Simulation summary

compound, space group, system, method, remark, result, experiment
Cd5ZnTe6, No. 157, -2% biaxial strain parallel to (0001), WC, -, average volume per atom 32 A^3/atom, -
Zn3Mg2O5, No. 8, -2.4% biaxial strain parallel to (001), PBEsol, doubtful, hole effective mass mh* harmonically averaged over directions 0.710 m0, -
In5AlP6, Pm, -, PET-MAD-S 1.6+D3(BJ) (machine-learned potential), without LO-TO splitting, highest-frequency Γ mode without LO–TO splitting 417 1/cm, -
Al2GaN3, No. 186, -, HSE06@PBE, -, theoretical minimum direct band gap 4.566 eV, "Al2GaN3 (alloy, P63mc): band gap 4.87 eV (film, optical transmittance and reflectance)"
SnZrS4, No. 115, at p = 2 GPa, PBEsol, -, cell length a 4.324 Å; c 6.584 Å; calculated density 4.561 g/cm3; average nearest-neighbor distance 2.500 Å; minimum first-shell distance around Sn 2.531 Å; distance from tin to the furthest atom in its first coordination sphere 2.531 Å, -
GeHf5N8, No. 6, -, r2SCAN, -, theoretical energy band gap 1.7 eV, -
indium monotelluride, No. 194, -, r2SCAN+rVV10, -, theoretical energy band gap 0.7 eV, "InTe (P63/mmc): band gap 1.8 eV (film, 2 layers, scanning tunnelling spectroscopy)"
Sn8Cu3Au5, No. 10, -, PET-MAD-S 1.6 (machine-learned potential), -, E_f -0.1 eV atom⁻¹, -
ScInCdO4, No. 160, -, SevenNet-l3i5 (machine-learned potential), -, lowest optical-branch frequency at the BZ center (negative for an imaginary mode) 58.23 1/cm, -
yttrium niobate, No. 13, -, HSE06@PBE, -, theoretical energy band gap 5.4 eV, "YNbO4 (monoclinic fergusonite, C2/c): band gap 4.55 eV (powder, UV-vis diffuse reflectance)"
NiCo3Si8, No. 65, +1% biaxial strain parallel to (001), GFN1-xTB (tight binding), -, energy difference ΔE with respect to the unstrained lattice 1.248 meV per atom; average in-plane stress (tensile positive) 1.513 GPa, -
Sb4S3SeTe2, -, "sheet, +4% uniaxial strain along a shortest lattice vector", PBEsol, -, energy difference ΔE with respect to the unstrained lattice 8.700 meV per atom; uniaxial stress as force per unit width (positive for tension) 2.448 N/m, -
Sb2STe2, No. 160, +2.25% biaxial strain parallel to (0001), PBE+D3(BJ), -, energy difference ΔE with respect to the unstrained lattice 6.843 meV per atom; average in-plane stress (tensile positive) 1.670 GPa, -
VSnGe2, No. 115, -, vdW-DF-cx, -, net spin moment 0.2 μB/atom, -
NbNO, No. 109, "(001) biaxial strain, ε∥ = +3%, ε⊥ = 0", PBEsol, -, theoretical minimum direct band gap 1.363 eV, NbNO (P21/c): band gap 2.1 eV (film)
MnNaAs, No. 129, sheared by +2.25% between the [110] and [001] axes, PBEsol, -, largest atomic spin magnetic moment 3.512 μ_B, "unstrained MnNaAs (PbFCl type, P4/nmm): ordered moment 4.01 μB (for Mn, extrapolated to 0 K)"
B4N3Sb, No. 44, -, PBE+D3(BJ), -, calculated density 3.204 g/cm3; average nearest-neighbor distance 1.493 Å; cell length a 2.650 Å; unit-cell edge length b 12.90 Å; c 6.277 Å; mean Sb-site bond distance (CN = 3) 2.310 Å, -
InBP2, R3m, -, PET-OMAD-S (machine-learned potential), -, average volume per atom 18 A^3/atom, -
Co2AlCu, P-6m2, -, EAM (force field), -, bulk modulus K 113 GPa, -
LaY2ScO6, R3, +2% uniaxial strain along [11-20], MACE-MPA-0 (machine-learned potential), -, average volume per atom 15 A^3/atom, -
zirconium diselenide, No. 164, at p = 3 GPa, LDA, -, D(E) averaged from about 0.2 eV below to about 0.2 eV above EF 0.107 states/eV per atom, -
Sr2AsF, P4/mmm, -3% biaxial strain in the (001) plane, LDA, -, average volume per atom 23 A^3/atom, -
PbGeO4, Cmmm, -, SevenNet-0 (machine-learned potential), -, VRH shear modulus G 61.02 GPa; E_Hill 160.2 GPa, -
Sn3In2Au3, No. 6, -3.6% biaxial strain parallel to (010), PBE, -, cell length a 6.584 Å; unit-cell edge length b 4.211 Å; c 7.337 Å; calculated density 9.866 g/cm3; average nearest-neighbor distance 2.856 Å; minimum first-shell distance around Sn 2.838 Å, -